formula & symmetry & case & experiment & functional & remark & result \\
\hline
rhombohedral chromium gallium carbide Cr2GaC(11-20) surface & R-3m, #166 & t_film = 8.5 Å & - & WC & - & net magnetic moment μ 0.61 μ_B/atom \\
tetragonal intermetallic Ti3Rh2Pd(101) surface & P4/mmm, #123 & t_film = 11.2 Å & - & r2SCAN meta-GGA & - & surface energy γ 2.08 J/m² \\
tetragonal SrAgTeF(100) surface & P4/nmm, #129 & t_film = 10.7 Å & - & PBEsol+D3(BJ) & doubtful: it includes the strain energy of another functional's geometry & surface energy γ 0.86 J/m² \\
triclinic Pb4Cd3SeTe6 & P-1, #2 & Ga replacing Cd (GaCd) (site 2 of 2), 1 of 6 replaced & - & r2SCAN meta-GGA & - & energy of substitution 0.76 eV \\
tetragonal NaZnAsO4(100) surface & I-4, #82 & t_film = 5.1 Å & - & HSE06 hybrid DFT & - & calculated E_g^dir 5.004 eV \\
tetragonal hafnium tantalum silicide HfTa2Si2 & P4/mbm, #127 & - & - & r2SCAN meta-GGA & - & cell volume per atom 16.2 Å3/atom \\
monoclinic Pb3SnSe2Te2(010) surface & Cm, #8 & t_film = 6.6 Å & - & DFT-LDA & doubtful: it includes the strain energy of another functional's geometry & surface energy γ 0.52 J/m² \\
tetradymite-type Sb2SeTe2 & R-3m & S substituting for Te, 1 in 14 & undoped Sb2SeTe2 (R-3m): band gap = 0.34 eV (296 K, optical transmission) & HSE12s & - & calculated largest spacing between adjacent energy levels near the Fermi level 0.389 eV; calculated E_gap (HOMO-LUMO) 0.389 eV \\
monoclinic scandium indium gallium nitride Sc3In2GaN6 & Pm, #6 & Cd replacing Sc (CdSc) (site 3 of 3), 1 of 12 replaced & - & DFT (PBEsol) & doubtful: it relaxed to a cell whose proportions differ from the given one's by over 8% & calculated largest spacing between adjacent energy levels near the Fermi level 0.957 eV; calculated E_gap (HOMO-LUMO) 0.000 eV \\
tetragonal intermetallic PtAu3(100) surface & I4/mmm, #139 & t_film = 4.1 Å & - & DFT (PBEsol) & - & DOS near E_F (about ±0.2 eV) 0.569 states/eV per atom \\
triclinic Ag2HgGeTe3S & P1, #1 & - & - & HSE06 hybrid DFT & - & calculated E_gap 0.88 eV \\
rhombohedral InGa4NAs4 & R3m, #160 & neutral vacancy on the N sublattice (VN), relative to the pure elements, supercell of 40 atoms & - & SevenNet-0 (machine-learned potential) & - & E_f 0.07 eV \\
tetragonal intermetallic Sr2Pt4GaAl3 & P-4m2, #115 & neutral vacancy on the Pt sublattice (VPt) (site 2 of 3), periodic cell with 30 atoms & - & r2SCAN meta-GGA & - & average displacement of first-nearest-neighbor atoms away from the defect site -0.094 Å; largest host-atom relaxation distance 0.128 Å \\
hexagonal palladium tin antimonide Pd6SnSb2 & P-62m, #189 & - & - & PET-OMat-S (machine-learned potential) & - & incompressibility 129 GPa \\
infinite-layer CaCuO2 & - & Ru replacing Cu (RuCu), 1 of 8 replaced & - & r2SCAN meta-GGA & doubtful & DOS near E_F (about ±0.4 eV) 0.134 states/eV per atom; DOS spin polarization near E_F -41.98 %; net spin magnetic moment per cell 3.654 μ_B \\
MgZnO2 & Pm & N substituting for O (site 2 of 6), 1 in 16 & MgZnO2 (alloy, P63mc): band gap = 4.5 eV (film) & PBE0@PBE & - & calculated largest spacing between adjacent energy levels near the Fermi level 2.739 eV; calculated E_gap (HOMO-LUMO) 2.739 eV; net spin magnetic moment per cell 1 μ_B; highest spin magnetic moment among all atomic sites 0.244 μ_B \\
monoclinic Cs4Sb2O5 & Cm, #8 & - & - & r2SCAN meta-GGA & - & E_f -1.68 eV per atom \\
monoclinic intermetallic Pd6SnBi2 & Cm, #8 & Ga replacing Sn (GaSn), 1 of 4 replaced & - & r2SCAN meta-GGA & - & energy of substitution 0.14 eV \\
Ag2ZnAsSe2S2 & C2 & - & - & r2SCAN meta-GGA & - & mass density 5.042 g/cm^3; mean NN distance 2.420 Å; length of lattice vector a 8.289 Å; lattice parameter b 10.91 Å; lattice constant c 5.863 Å; β angle of the conventional unit cell 134.1 ° \\
tetragonal scandium copper phosphide ScCu4P2 & P4_2/mnm, #136 & neutral antisite Sc on the Cu sublattice (ScCu), periodic cell with 28 atoms & - & GAM & - & DOS near E_F (about ±0.4 eV) 0.287 states/eV per atom \\
monoclinic Ag2AsS3 & Cm, #8 & Se replacing S (SeS) (next to 2 Ag and 2 As), 1 of 15 replaced & - & r²SCAN+SOC & - & DOS near E_F (about ±0.4 eV) 0.335 states/eV per atom \\
orthorhombic indium telluride InTe & Pnnm, #58 & - & InTe (I4/mcm): formation enthalpy = -17.2 kcal/mol (298 K) & WC & doubtful: it includes the strain energy of another functional's geometry & E_f -0.28 eV per atom \\
tetragonal barium manganese iron phosphide BaMnFeP2 & I-4m2, #119 & Cl replacing P (ClP), 1 of 10 replaced & - & MACE-MPA-0 (machine-learned potential) & - & energy of substitution 1.39 eV \\
tetragonal calcium platinum boride CaPt3B & P4mm, #99 & S replacing B (SB), 1 of 8 replaced & - & DFT (PBEsol) & doubtful & energy of substitution -0.07 eV \\
MgAgSn & I4/mmm & - & - & HSE06 hybrid DFT & - & DOS near E_F (about ±0.4 eV) 0.303 states/eV per atom \\
CoPtNi3Al3 & P4mm & - & - & HSE06 hybrid DFT & - & DOS near E_F (about ±0.4 eV) 0.348 states/eV per atom \\
monoclinic tungsten arsenide WAs2 & C2/m, #12 & Ta replacing W (TaW), with 16.7% tantalum & - & HSE06 hybrid DFT & - & DOS near E_F (about ±0.4 eV) 0.330 states/eV per atom \\
tetragonal calcium platinum silicide CaPt4Si2 & P4_2/mnm, #136 & neutral antisite Pt on the Si sublattice (PtSi), relative to the pure elements, supercell of 28 atoms & - & SevenNet-l3i5 (machine-learned potential) & - & E_f 1.59 eV \\
Sn$_{6}$SiO$_{8}$ & #119 & rhenium substitutional on tin, 1-in-12 replacement & - & r2SCAN meta-GGA & - & lattice constant c 10.35 Å; change in average atomic volume -2.906 % \\
cubic mercury zinc sulfide Hg3ZnS4 & P-43m, #215 & neutral S interstitial (S_{i}), periodic cell with 32 atoms & - & r2SCAN meta-GGA & - & largest host-atom relaxation distance 1.208 Å \\
trigonal HfTaS2Se2 & P3m1, #156 & - & - & r²SCAN+rVV10+SOC & - & DOS near E_F (about ±0.4 eV) 0.338 states/eV per atom \\
Cu2CdGeTe4 & I-42m & - & - & HSE06 hybrid DFT & - & calculated largest spacing between adjacent energy levels near the Fermi level 0.758 eV; calculated E_gap (HOMO-LUMO) 0.758 eV \\